{"formula": "hexagonal SiGe", "sg": "P6̄m2", "xc": "PBE0", "calculated direct band gap [eV]": 1.837}
{"formula": "tetragonal PrBiSe₂Cl₂", "sg": "P4mm", "xc": "PBE+D3(BJ)", "enthalpy of formation [eV/atom]": -1.42}
{"formula": "HgCdSeTe", "sg": "P4/mmm", "xc": "DFT (LDA)", "minimum optical phonon frequency ω_min at the Γ point (imaginary modes negative) [cm-1]": 22.34}
{"formula": "Sc₂Se₂Te", "case": "two-dimensional (2D) nanosheet, ε_biax = -0.75% in plane", "xc": "BLYP", "remark": "doubtful", "EA [eV]": 4.67}
{"formula": "orthorhombic PbSnO₃", "sg": "Amm2", "measured": "PbSnO3 (Fd-3m): band gap = 2.8 eV (powder, UV-vis diffuse reflectance)", "xc": "DFT-HSE06", "calculated electronic band gap [eV]": 2.19}
{"formula": "icosahedral boron arsenide (B₆As)", "measured": "density = 3.59 g/cm³ (boron carbide type, rhombohedral, 300 K, pycnometric), a = 6.135, c = 11.894 Å (rhombohedral, alpha-boron related, hexagonal setting, powder X-ray diffraction)", "xc": "DFT-PBEsol", "crystal density [g/cc]": 3.610, "average nearest-neighbor distance ⟨dNN⟩ [angstrom]": 1.782, "lattice parameter a [angstrom]": 6.131, "lattice constant c [angstrom]": 11.85, "⟨d⟩ from the As site to its 3 NNs [angstrom]": 1.996}
{"formula": "cubic BaTiO3", "sg": "Pm-3m", "measured": "BaTiO3 (P4mm): electron mass = 6.5 m_e", "xc": "optB88-vdW", "electron band mass [m0]": 0.59}
{"formula": "orthorhombic RhAg", "sg": "Cmmm", "xc": "DFT-PBE", "DOS within ~0.2 eV of EF [states/eV per atom]": 1.321, "average Fermi velocity [10⁵ m/s]": 3.469}
{"formula": "Fe2Ni5", "sg": "C2/m", "case": "+4.5% biaxial strain in the (001) plane", "xc": "revPBE", "DOS within ~0.2 eV of EF [states/eV per atom]": 1.087, "spin polarization near EF [%]": -69.12, "largest atomic spin magnetic moment [μB]": 2.783}
{"formula": "orthorhombic TaWMo₂S₈", "sg": "Pmm2", "case": "+3.6% strain along [100], no Poisson relaxation", "xc": "DFT-PBE", "calculated electronic band gap [eV]": 0.00}
{"formula": "ZrCrN2", "sg": "P4/mmm", "xc": "SevenNet-l3i5 (machine-learned potential)", "single-crystal elastic constant C44 [GPa]": 59.71, "Voigt-Reuss-Hill Poisson ratio ν_VRH": 0.331, "polycrystalline longitudinal elastic wave velocity vl [km/s]": 7.265, "speed of sound (shear waves, polycrystal) [km/s]": 3.654, "Debye temperature ΘD from the average sound velocity [K]": 549.5}
{"formula": "trigonal InAl₂As₃", "sg": "P3m1", "xc": "DFT-PBE", "V/N [Å^3/atom]": 25.4}
{"formula": "monoclinic HfTi₃Si₂Ge₂", "sg": "Pm", "case": "at p = 3 GPa", "xc": "vdW-DF-cx", "DOS within ~0.2 eV of EF [states/eV per atom]": 0.279}
{"formula": "monoclinic InCu₇O₄", "sg": "C2/m", "case": "+0.5% uniaxial strain parallel to [001]", "xc": "HSE06+D4", "calculated electronic band gap [eV]": 1.33}
{"formula": "monoclinic Mg₂GeSiN₄", "sg": "Pc", "case": "+2% strain along [100], no Poisson relaxation", "xc": "PET-OMAD-S (machine-learned potential)", "ΔE vs. the undeformed cell [meV per atom]": 3.992, "uniaxial stress (tension positive) [GPa]": 5.672}
{"formula": "antiperovskite Sr₃SnO", "sg": "Pm3̄m", "case": "-1% uniaxial strain parallel to [110]", "xc": "PET-MAD-S 1.6 (machine-learned potential)", "V/N [Å^3/atom]": 27.2}